CuPt-ordered InGaAs2 (space group R3m), (11-20) surface, 8.3 Å film by PBEsol -> electron affinity (EA) 3.95 eV
rhombohedral Li2HCl (space group R-3m), (11-20) facet, 5.0 Å thick layer by PW91 -> ionization energy 5.10 eV
tolbachite (CuCl2) (space group C2/m) by PBE+D4 -> maximum spin magnetic moment on a single atom 0.526 μ_B; vs expt.: ordered moment 0.5 μB (monoclinic layered, for Cu, 2 K, neutron powder diffraction)
trigonal tin silicide SnSi3 (space group P-3m1) by PBEsol -> cell parameter a 4.016 Å, c lattice constant 13.34 Å